| Crystal | Space group | System | Method | Remark | Result | measured |
|---|---|---|---|---|---|---|
| Cr2 U1 | Fd-3m | - | r2SCAN meta-GGA | - | N(E) within ~0.2 eV of E_F 1.474 states/eV per atom | - |
| GaAlN2 | P3m1 | P3m1 order with 25% unlike pairs | DFT (PBEsol) | - | computed band gap E_g 2.53 eV | - |
| Al2 Cu3 W1 | P6_3/mmc | - | DFT (PBEsol) | without LO-TO splitting | maximum zone-center phonon frequency (no LO-TO splitting) 360 1/cm | - |
| Pb3S2Se | P63/mmc | - | vdW-DF3-opt1 | doubtful: it includes the strain energy of another functional's geometry | formation energy -0.50 eV per atom | - |
| C4 Fe1 O4 | Ibam | - | MS-PBEl | - | reciprocal of the direction-averaged inverse hole effective mass 3.416 m_0 | - |
| Cr2SbTe6 | P-31m | - | SevenNet-l3i5 (machine-learned potential) | doubtful: it relaxed to a cell whose proportions differ from the given one's by over 8% | formation energy -0.17 eV per atom | - |
| LiLuS2 | R-3m | - | PET-OMat-S (machine-learned potential) | - | minimum optical phonon frequency ω_min at the Γ point (imaginary modes negative) 138.4 1/cm | - |
| ZrNiBi | Cmcm | - | r2SCAN+D3(BJ) | - | N(E) within ~0.2 eV of E_F 0.547 states/eV per atom | - |
| Sc4FeCu3 | Pmmm | - | MACE-MPA-0 (machine-learned potential) | - | formation energy -0.23 eV per atom | - |
| Au2 Cs2 Hf1 Se4 | C222 | same cell size and shape as Cs2Ag2HfSe4 | r2SCAN meta-GGA | - | polycrystalline shear wave velocity 1.419 km s⁻¹; θ_D^el 147.5 K | - |
| H1 K1 O3 S1 | P-1 | same cell size and shape as KHSeO3 | HSE06+BSE | - | electron–hole binding energy of the lowest direct excitonic state 2.235 eV; energy of the lowest optically active exciton 4.420 eV; refractive index at 589 nm including excitonic effects 1.696 | - |
| ordered SnSe0.25S0.75 | P-1 | - | GW (G0W0 from HSE06) | - | computed band gap E_g 0.68 eV | SnSe0.25S0.75 (alloy, orthorhombic, Pnma): smallest direct gap = 1.2 eV (film, UV-Vis transmission) |
| Ag1 Cu7 | Fm-3m | same cell size and shape as Pd7Ag | LDA+SOC | doubtful | Hill shear modulus 27.53 GPa; isotropic Young's modulus in the Voigt–Reuss–Hill (VRH) scheme 69.11 GPa; C44 37.66 GPa; polycrystalline Poisson's ratio ν (Hill average) 0.255; longitudinal sound velocity v_l (polycrystalline) 3.237 km s⁻¹; polycrystalline shear wave velocity 1.856 km s⁻¹ | - |
| C3H5N9 | P-1 | +3% biaxial strain in (001), no Poisson relaxation | HSE06+D3 | - | computed band gap E_g 4.75 eV | - |
| C18H15BrF3NO | P1 | - | rVV10 | doubtful: the cell isn't fully relaxed | electron effective mass 2.16 m_0 | - |
| Ag1 Cr1 I6 Rb2 | P-3m1 | - | DFT (PBEsol) | doubtful | reciprocal of the direction-averaged inverse hole effective mass 1.899 m_0 | - |